CrNi3Zn2 (P4/mmm); GGA-PBEsol; average volume per atom: 11.2 A^3/atom
SrN2 (C2/c); r2SCAN-L; average volume per atom: 15.3 A^3/atom
Te (#76); BEEF-vdW; average volume per atom: 40.2 A^3/atom; vs expt.: Te (P3121): volume = 33.94 Å³/atom (diffraction)
Hf3ZrTi2Au3Cu3 (Cmm2); r²SCAN; average volume per atom: 17.3 A^3/atom
Mg2Sc2N2SO (I4/mmm); PBEsol+D3(BJ)-ATM; average volume per atom: 11.9 A^3/atom
NiCuSn (I4/mmm); PET-OMAD-S (machine-learned potential); average volume per atom: 14.4 A^3/atom
Ba2TiSnSe6 (Fm-3m); r²SCAN; average volume per atom: 27.9 A^3/atom
Sn3Si6C (#44); HSE; average volume per atom: 21.6 A^3/atom
AgGaSe2 (#84); GGA-PBEsol; average volume per atom: 29.6 A^3/atom; vs expt.: AgGaSe2 (I-42d): volume = 24.42 Å³/atom (diffraction)
Sc3CuGa5 (#189); GGA-PBEsol; average volume per atom: 16.6 A^3/atom
CsIBr2 (#194); r²SCAN; average volume per atom: 61.8 A^3/atom
LuZr3N4 (Cmmm); GGA-PBEsol; average volume per atom: 12.0 A^3/atom
D022 VPt3 (I4/mmm), +1% biaxial strain in the (100) plane; BEEF-vdW; average volume per atom: 15.3 A^3/atom; vs expt.: unstrained VPt3 (I4/mmm): volume = 14.58 Å³/atom (diffraction)
Cu2CdSnSSe3 (Cm); r²SCAN; average volume per atom: 23.7 A^3/atom
Cu3V2O8 (#2); HSE; average volume per atom: 12.7 A^3/atom; vs expt.: volume = 11.98 Å³/atom (diffraction)
SrCd2O3 (#164); r²SCAN; average volume per atom: 14.3 A^3/atom
ordered In0.25Al0.75As (#156); GGA-PBEsol; average volume per atom: 24.2 A^3/atom
Ti4GaB2S (#187); r2SCAN+rVV10; average volume per atom: 13.9 A^3/atom
FePb (#191); TM; average volume per atom: 19.4 A^3/atom
ordered GaP0.6Sb0.4 (#160), -0.8% uniaxial strain along [11-20]; HISS; average volume per atom: 23.0 A^3/atom
zircon-type ScVO4 (#141); HISS; average volume per atom: 11.5 A^3/atom; vs expt.: volume = 11.72 Å³/atom (diffraction)
GeS2 (I41/amd); MACE-MPA-0 (machine-learned potential); average volume per atom: 21.0 A^3/atom; vs expt.: GeS2 (I-42d): volume = 22.88 Å³/atom (diffraction)
Cs2HgBr3Cl (#8); r²SCAN; average volume per atom: 38.9 A^3/atom
ordered BeS0.5Se0.5 (#122); LDA; average volume per atom: 15.0 A^3/atom
rutile-type RuO2; SevenNet-l3i5 (machine-learned potential); average volume per atom: 10.8 A^3/atom; vs expt.: volume = 10.46 Å³/atom (diffraction)
ZrCoNiSi2 (I-4m2), -2% uniaxial strain along [001]; GGA-PBEsol; average volume per atom: 13.2 A^3/atom
CdZn2S3 (#119), -1.5% biaxial strain in the (001) plane; Stillinger-Weber (force field); average volume per atom: 21.0 A^3/atom
cotunnite HfO2, +2.4% biaxial strain in the (001) plane; LDA; average volume per atom: 9.8 A^3/atom; vs expt.: unstrained HfO2 (P21/c): volume = 11.53 Å³/atom (diffraction)
K2Na2TiTe4 (#21); r²SCAN; average volume per atom: 40.8 A^3/atom
CsScW2O8 (#164); HSE; average volume per atom: 20.7 A^3/atom
SrAg2Zn (R-3m); r²SCAN; average volume per atom: 24.3 A^3/atom
AlSb (P63/mmc), -2% biaxial strain in the (0001) plane; LDA; average volume per atom: 22.4 A^3/atom; vs expt.: unstrained AlSb (F-43m): volume = 28.86 Å³/atom (diffraction)